DFT results

Task: estimate the PBEsol result for tetragonal WSiC2 (P-4m2).
Answer: θD from elastic constants 435.8 K

Task: estimate the PBEsol result for rhombohedral HfTiC (R3m).
Answer: incompressibility 143 GPa

Task: estimate the LAK result for face-centered cubic metallic lead.
Answer: average volume per atom 35 Å^3/atom
As measured, it has a volume of 30.33 Å³/atom (diffraction).

Q: What does PBE give for tetragonal YGaN2 (P-4m2) (biaxial ε∥ = -2%, (001) plane)?
A: The computed bandgap energy is 0.5 eV.

Task: estimate the r²SCAN result for rock-salt indium monotelluride (biaxial ε∥ = -2%, (111) plane).
Answer: ρ(300 K) 23 μΩ·cm

Q: What does PBEsol give for tetragonal ScTiRu2 (P4/mmm) (remark: doubtful)?
A: The mixing energy relative to ScRu and TiRu in the Pm-3m structure is 1.925 meV/atom.

Q: What does PET-OMat-S (machine-learned potential) give for tetragonal WMo5Pt2 (P-4m2)?
A: The ΔEf is -0.1 eV per atom.

Task: estimate the LDA result for hexagonal LiBaAs (P-6m2) (at p = 0.5 GPa).
Answer: orientationally averaged effective hole mass (harmonic average) 0.133 m_0

Q: What does PET-OMAD-S (machine-learned potential) give for hexagonal potassium arsenide (P6_3/mmc)?
A: The c44 is 5.09 GPa, the Poisson's ratio νH in the Hill approximation is 0.289, the polycrystalline P-wave velocity is 3.179 km/s, the speed of sound (shear waves, polycrystal) is 1.730 km/s and the θD from elastic constants is 173.3 K.

Task: estimate the PBE result for cubic aluminum (Fm-3m) (biaxial ε∥ = -1.5%, (001) plane).
Answer: density of electronic states g(E) within roughly 0.2 eV on either side of the Fermi level 0.382 states/eV per atom, mean magnitude of the group velocity on the Fermi surface 14.93 10⁵ m/s, isotropically averaged Drude plasma energy 12.41 eV, intraband plasma energy for polarisation parallel to the basal plane 12.31 eV, c-axis Drude plasma frequency 12.61 eV and direction-averaged resistivity scaling figure of merit (ρ0λ) 5.076 10⁻¹⁶ Ω m²
Experiment gives unstrained Al (Fm-3m) a plasma energy of 14.98 eV, a plasma energy of 14.8 eV, a plasma energy of 14.76 eV (Drude fit to measurements, epsilon infinity taken as 1) and a product of resistivity and mean free path of 7.6 10⁻¹⁶ Ω m² (single crystal, by Fuchs' model, residual resistivity against thickness).

Task: estimate the PET-OMat-S (machine-learned potential) result for rhombohedral LAO (R-3c) (biaxial ε∥ = +1%, (0001) plane).
Answer: average volume per atom 11 Å^3/atom
As measured, unstrained LaAlO3 (R-3c) has a volume of 10.85 Å³/atom (diffraction).

Q: What does PET-OMat-S+D3(BJ) (machine-learned potential) give for GaAl2SbP2 (P3m1) (remark: without LO-TO splitting)?
A: The highest-frequency Γ mode without LO–TO splitting is 432 cm^-1.

Q: What does PBEsol give for hexagonal ScMgGe (P6_3mc) (constrained to the ScAuGe lattice)?
A: The density of electronic states g(E) within roughly 0.2 eV on either side of the Fermi level is 0.560 states/eV per atom.

Task: estimate the PBEsol result for Ca2Pd2Cd (Immm).
Answer: volumetric mass density 6.102 g/cm³, avg. NN distance rNN 2.811 angstrom, lattice parameter a 4.466 angstrom, lattice parameter b 5.804 angstrom, c lattice constant 8.513 angstrom and mean distance between the cadmium site and the 4 closest atoms 2.725 angstrom
In experiments on it, a = 4.446, b = 5.902, c = 8.631 Å (Guinier powder X-ray diffraction, on the paper's own axes).

Task: estimate the Stillinger-Weber (force field) result for zinc-blende CdS (F-43m) (-3.6% biaxial strain in the (001) plane).
Answer: average volume per atom 24 Å^3/atom
Measurements on unstrained CdS (F-43m) find a volume of 24.81 Å³/atom (diffraction).

Task: estimate the LDA result for cubic LiAlSi (F-43m).
Answer: ΔEf -0.2 eV per atom

Task: estimate the PET-MAD-S 1.6 (machine-learned potential) result for alpha-MoB2 (P6/mmm) (at 16 GPa).
Answer: average volume per atom 8 Å^3/atom
When MoB2 (P6/mmm) at ambient pressure is measured, the volume is 8.14 Å³/atom (diffraction).

Q: What does PBEsol give for cubic aluminum nitride (F-43m)?
A: The lattice parameter a is 4.380 angstrom, the volumetric mass density is 3.240 g/cm³, the avg. NN distance rNN is 1.897 angstrom and the mean Al–neighbor distance (4 nearest neighbors) is 1.897 angstrom.
Measurements on AlN (F-43m) find a = 4.37 Å (zincblende). Measurements on AlN (wurtzite, P63mc) find a density of 3.3 g/cm³ (298 K).

Q: What does WC give for 3C-SiC (F-43m)?
A: The computed bandgap energy is 1.3 eV.
In experiments on SiC (F-43m), the band gap is 2.3 eV (β (cubic, 3C)).

Q: What does PBEsol give for half-Heusler TiPdSn (F-43m) (remark: doubtful)?
A: The computed bandgap energy is 0.5 eV.

Task: estimate the LDA result for CuAl (P63/mmc).
Answer: density of electronic states g(E) within roughly 0.2 eV on either side of the Fermi level 0.311 states/eV per atom and mean magnitude of the group velocity on the Fermi surface 7.314 10⁵ m/s

Task: estimate the r²SCAN result for ScAuGe (P63mc) (remark: doubtful).
Answer: density of electronic states g(E) within roughly 0.2 eV on either side of the Fermi level 0.133 states/eV per atom

Task: estimate the PBEsol result for tetragonal indium (I4/mmm) (shear strain of +4.5% between the [001] and [100] directions).
Answer: avg. NN distance rNN 3.228 angstrom

Task: estimate the PBEsol result for rock-salt strontium sulphide.
Answer: Voigt–Reuss–Hill shear modulus 34.65 GPa, Hill-averaged Young's modulus 85.45 GPa, c11 122.9 GPa, c12 18.55 GPa and c44 26.20 GPa